Calculated properties

## SrLaPSe (R3m, #160), (0001) biaxial strain, ε = -0.8%
r2SCAN results
strain energy: 1.292 meV atom⁻¹
mean in-plane stress σ_∥ (positive = tensile): -0.881 GPa

## ordered In₀.₂₅Al₀.₇₅P₀.₂₅Sb₀.₇₅ (R3m, #160), -3% strain along the [11-20] axis, no transverse cell relaxation
PBEsol results
remark: without LO-TO splitting
ω_max(Γ): 427 cm^-1

## MgZn2O3 (I4/mmm), +1.6% biaxial strain in the (001) plane
PET-MAD-S 1.6 (machine-learned potential) results
volume per atom: 9.7 Å³/atom

## AcCuTeO6 (P312), +1.2% shear strain between [11-20] and [0001]
mBEEF results
maximum site-projected spin moment: 0.991 μB

## Cd2Be2S3Se (R3m)
PET-OMat-S+D3(BJ) (machine-learned potential) results
lowest optical phonon frequency at Γ (imaginary shown as negative): 29.26 cm^-1

## AgCuAl₂Se₄ (I-42m, #121)
BEEF-vdW results
Debye temperature Θ_D from the average sound velocity: 244.1 K

## ordered Al₀.₅Ga₀.₅Sb₀.₇₅P₀.₂₅ (Cmm2, #35)
r2SCAN results
electron effective mass: 0.15 m_0

## PtRhAl₂ (Fm-3m, #225)
PET-OMAD-S (machine-learned potential) results
volume per atom: 13.7 Å³/atom

## Sc₃RuPt₂ (P4/mmm, #123)
PET-OMat-S (machine-learned potential) results
elastic stiffness c44: 56.05 GPa
polycrystalline Poisson's ratio ν (Hill average): 0.321
speed of sound (longitudinal, polycrystalline): 4.614 km s⁻¹
transverse sound velocity v_t of the polycrystalline aggregate: 2.371 km s⁻¹
Debye temperature Θ_D from the average sound velocity: 304.8 K

## PtAu₂Zn (P4/mmm, #123)
PBEsol results
elastic stiffness c13: 163.5 GPa
elastic stiffness c33: 251.1 GPa
elastic stiffness c44: 85.14 GPa
Drude plasma energy ħω_p averaged over directions: 4.625 eV
in-plane Drude plasma frequency: 5.087 eV
unscreened plasma frequency along c: 3.523 eV

## LaAgSn (F-43m, #216)
PET-OMAD-S (machine-learned potential) results
formation energy per atom: -0.63 eV/atom

## calcio-olivine (dicalcium silicate)
r2SCAN+D3(BJ)-ATM results
lowest optical phonon frequency at Γ (imaginary shown as negative): 74.47 cm^-1
average electronic part of the relative permittivity: 2.829
n_avg (long-wavelength limit, mean over directions): 1.682
experiment: refractive index = 1.645 (powder, at 589 nm, middle principal value, petrographic microscope)

## BeMg2O3 (Imm2)
r2SCAN results
lowest optical phonon frequency at Γ (imaginary shown as negative): 215.4 cm^-1

## Cd2HgSeS2 (Imm2)
PBEsol results
remark: doubtful: it relaxed to a cell whose proportions differ from the given one's by over 8%
highest zone-center phonon frequency of the computed cell: 277.8 cm^-1

## K₄GaI₅ (I4, #79)
MACE-MPA-0 (machine-learned potential) results
lowest optical phonon frequency at Γ (imaginary shown as negative): 29.84 cm^-1

## ordered CdS₀.₈Te₀.₂ (I-4, #82)
HSE06 results
theoretical electronic band gap: 1.87 eV
experiment: CdS0.8Te0.2 (alloy, wurtzite, P63mc): optical gap = 2.0 eV (film, direct allowed transition, optical transmission)